Computed values

SrYMg4 (P63mc) by PET-OMat-S (machine-learned potential) -> bulk modulus 33 GPa
AuBiF$_4$ (#65) by PBE+D3(BJ) -> theoretical smallest direct gap 0.550 eV
KLaNb$_2$O$_6$ (#123) by SevenNet-l3i5 (machine-learned potential) (remark: without LO-TO splitting) -> highest zone-center phonon frequency 629 cm⁻¹
ordered Sb$_2$S$_{1.5}$Se$_{1.5}$ (#26), +2.4% uniaxial strain along [001] by MACE-MPA-0+D3(BJ) (machine-learned potential) -> volume 26 Å³ per atom
KLaSn2O6 (Amm2), +2% biaxial strain in the (010) plane, other dimensions held by HSE06@PBE -> theoretical smallest direct gap 2.696 eV
VHfS$_2$Se$_2$, 2D slab, +1% biaxial strain in its plane by DFT-PBE -> spin polarisation near the Fermi level 86.29 %
TaSbO$_5$ (#10) by DFT-PBE -> shortest distance from O to its first shell of neighbours 1.898 Å, longest distance from O to its first shell of neighbours 2.215 Å
B2 RhMg by SCAN (remark: doubtful) -> mean Fermi velocity 7.570 10⁵ m/s
Ge3SiO8 (C2) by DFT-PBE -> lattice constant a 7.205 Å, lattice constant b 7.196 Å, lattice constant c 7.203 Å, density 3.325 g/cm³, mean distance to the nearest neighbour 1.709 Å, β of the conventional cell 90.10 °
MoReS$_4$, 2D slab, +0.8% biaxial strain in its plane by DFT-PBE -> mean distance to the nearest neighbour 2.397 Å, height between the outermost atoms 3.235 Å, shortest distance from S to its first shell of neighbours 2.381 Å, longest distance from S to its first shell of neighbours 2.470 Å
AuO$_2$ (#69), -3% biaxial strain in the (001) plane by rev-vdW-DF2 -> density of states within about 0.2 eV of the Fermi level 0.805 states/eV per atom, mean Fermi velocity 2.330 10⁵ m/s, energy relative to the unstrained cell 16.47 meV/atom, mean in-plane stress, positive in tension -5.188 GPa
ZrOS (#198) by PET-MAD-S 1.6 (machine-learned potential) -> volume 16 Å³ per atom [lab value: volume = 15.40 Å³/atom (diffraction)]
HfNbSeSTe2, sheet by DFT-PBEsol (remark: doubtful) -> density of states within about 0.2 eV of the Fermi level 0.645 states/eV per atom
TaWC$_2$ (#227) by DFT-PBE (remark: doubtful) -> density of states within about 0.4 eV of the Fermi level 0.403 states/eV per atom
NaLaSeTe (#160) by DFT-PBEsol -> hole mass (harmonic mean over directions) 0.622 m_e
wurtzite BP (#186), at 7.5 GPa by DFT-PBEsol -> lowest optical phonon at the zone centre (negative if imaginary) 206.2 cm⁻¹, mean electronic relative permittivity 9.261 [lab value: BP (zinc-blende, F-43m) at ambient pressure: electronic permittivity = 8.2]
TaV$_6$N$_7$ (#148) by GFN1-xTB (tight binding) -> volume 8 Å³ per atom
tetragonal perovskite SrRuO$_3$ (#140) by DFT-PBEsol -> density 6.596 g/cm³, mean distance to the nearest neighbour 2.086 Å, lattice constant a 5.489 Å, lattice constant c 7.911 Å, shortest distance from Ru to another atom 1.973 Å [lab value: SrRuO3 (orthorhombic perovskite, Pnma): density = 6518 kg/m³]
ordered Mg$_{0.4}$Cd$_{0.6}$O (#119), at 12 GPa by DFT-PBE -> volume 14 Å³ per atom
ZrTi3Si3Ge (Pm), +3.6% biaxial strain in the (001) plane, other dimensions held by DFT (LDA) -> density of states within about 0.2 eV of the Fermi level 0.431 states/eV per atom
Li$_2$PbIn (#123) by DFT-PBE -> bulk modulus 30 GPa
Sn$_2$NCl (#115) by DFT (LDA) (remark: doubtful: it includes the strain energy of another functional's geometry) -> formation energy -0.2 eV per atom
nickeline (NiAs), at 10 GPa by DFT-PBE (remark: without LO-TO splitting) -> highest zone-center phonon frequency 314 cm⁻¹
Co5PdNi4 (P3m1) by DFT-PBEsol -> volume 11 Å³ per atom
SnGeBi$_2$Te$_5$ (#1), P1 order with 44% unlike pairs by DFT-HSE06 (remark: doubtful: it includes the strain energy of another functional's geometry) -> energy relative to the Cm order -0.632 meV/atom
C15 ThRu$_2$ by DFT-r2SCAN -> bulk modulus 183 GPa
Mg$_3$Cd$_3$Zn$_2$S$_8$ (#12), at 6 GPa by DFT-PBE (remark: doubtful) -> mean electron effective mass 0.27 electron masses
ordered In$_{1.5}$Al$_{0.5}$O$_3$ (#146) by BLYP -> theoretical band gap 2.0 eV
RuCo (#65) by SevenNet-l3i5 (machine-learned potential) (remark: doubtful: it relaxed to a cell whose proportions differ from the given one's by over 8%) -> volume 12 Å³ per atom
K$_2$TaNbS$_6$ (#123) by WC -> formation energy -1.1 eV per atom
ordered Sn$_{0.25}$Ge$_{0.125}$Si$_{0.625}$ (#8), -1% uniaxial strain along [100] by DFT-PBEsol -> lattice constant a 14.88 Å, lattice constant b 4.051 Å, lattice constant c 6.965 Å, density 3.986 g/cm³, mean distance to the nearest neighbour 2.430 Å, shortest distance from Si to its first shell of neighbours 2.364 Å
SnWO$_5$ (#107), at 15 GPa by HSE06@PBE -> theoretical smallest direct gap 3.375 eV